Computed values

Q: What does r²SCAN give for Y4Mg5Ni2 [P2/m] (remark: metallic, and in good metals electrons carry most of the heat)?
A: The B/G ratio is 2.67, the vl is 4.32 km/s, the sound velocity vT (shear mode) is 2.16 km/s, the average elastic wave velocity vm is 2.43 km/s, the Debye temperature is 249 K and the lower limit of lattice thermal conductivity is 0.57 W/(m K).

Task: estimate the r²SCAN result for Sc4HfAl2 [#166] (remark: metallic, and in good metals electrons carry most of the heat).
Answer: B/G ratio 1.90, vl 5.17 km/s, sound velocity vT (shear mode) 2.87 km/s, average elastic wave velocity vm 3.20 km/s, Debye temperature 343 K and lower limit of lattice thermal conductivity 0.79 W/(m K)

Task: estimate the r²SCAN result for CeThS4 [#123].
Answer: B/G ratio 3.13, vl 4.66 km/s, sound velocity vT (shear mode) 2.21 km/s, average elastic wave velocity vm 2.48 km/s, Debye temperature 256 K and lower limit of lattice thermal conductivity 0.60 W/(m K)

Q: What does r²SCAN give for NbCoRuGa [#216] (remark: metallic, and in good metals electrons carry most of the heat)?
A: The B/G ratio is 2.66, the vl is 5.82 km/s, the sound velocity vT (shear mode) is 2.91 km/s, the average elastic wave velocity vm is 3.26 km/s, the Debye temperature is 403 K and the lower limit of lattice thermal conductivity is 1.1 W/(m K).

Task: estimate the r2SCAN+rVV10 result for La6P5Se [#12] (remark: metallic, and in good metals electrons carry most of the heat).
Answer: B/G ratio 1.65, vl 5.16 km/s, sound velocity vT (shear mode) 2.99 km/s, average elastic wave velocity vm 3.32 km/s, Debye temperature 326 K and lower limit of lattice thermal conductivity 0.68 W/(m K)

Q: What does r²SCAN give for Sc5MnRh6 [Immm] (remark: metallic, and in good metals electrons carry most of the heat)?
A: The B/G ratio is 2.28, the vl is 5.60 km/s, the sound velocity vT (shear mode) is 2.95 km/s, the average elastic wave velocity vm is 3.29 km/s, the Debye temperature is 388 K and the lower limit of lattice thermal conductivity is 1.0 W/(m K).

Task: estimate the r2SCAN+rVV10 result for Sr4As2Te [#227].
Answer: B/G ratio 5.03, vl 3.27 km/s, sound velocity vT (shear mode) 1.30 km/s, average elastic wave velocity vm 1.47 km/s, Debye temperature 127 K and lower limit of lattice thermal conductivity 0.27 W/(m K)

Task: estimate the r²SCAN result for Dy2Mo3Si4 [#14] (remark: metallic, and in good metals electrons carry most of the heat).
Answer: B/G ratio 1.57, vl 6.20 km/s, sound velocity vT (shear mode) 3.64 km/s, average elastic wave velocity vm 4.03 km/s, Debye temperature 470 K and lower limit of lattice thermal conductivity 1.1 W/(m K)

Task: estimate the r²SCAN result for Ca2Pt7AlP3 [#119] (remark: metallic, and in good metals electrons carry most of the heat).
Answer: B/G ratio 2.95, vl 4.50 km/s, sound velocity vT (shear mode) 2.17 km/s, average elastic wave velocity vm 2.44 km/s, Debye temperature 285 K and lower limit of lattice thermal conductivity 0.75 W/(m K)

Experiment gives TaReSi (Ima2) a Debye temperature of 338 K (orthorhombic TiFeSi type, ceramic, calorimetric, low-temperature specific heat).
Q: What does r²SCAN give for TaReSi [#46] (remark: metallic, and in good metals electrons carry most of the heat)?
A: The B/G ratio is 2.20, the vl is 5.47 km/s, the sound velocity vT (shear mode) is 2.91 km/s, the average elastic wave velocity vm is 3.25 km/s, the Debye temperature is 393 K and the lower limit of lattice thermal conductivity is 1.0 W/(m K).

Q: What does r²SCAN give for ScVCu4Zn2 [#123] (remark: metallic, and in good metals electrons carry most of the heat)?
A: The B/G ratio is 2.38, the vl is 5.09 km/s, the sound velocity vT (shear mode) is 2.64 km/s, the average elastic wave velocity vm is 2.96 km/s, the Debye temperature is 370 K and the lower limit of lattice thermal conductivity is 1.0 W/(m K).

Q: What does r²SCAN give for PtAlCrO6 [#102] (remark: metallic, and in good metals electrons carry most of the heat)?
A: The B/G ratio is 2.10, the vl is 7.58 km/s, the sound velocity vT (shear mode) is 4.09 km/s, the average elastic wave velocity vm is 4.56 km/s, the Debye temperature is 638 K and the lower limit of lattice thermal conductivity is 1.9 W/(m K).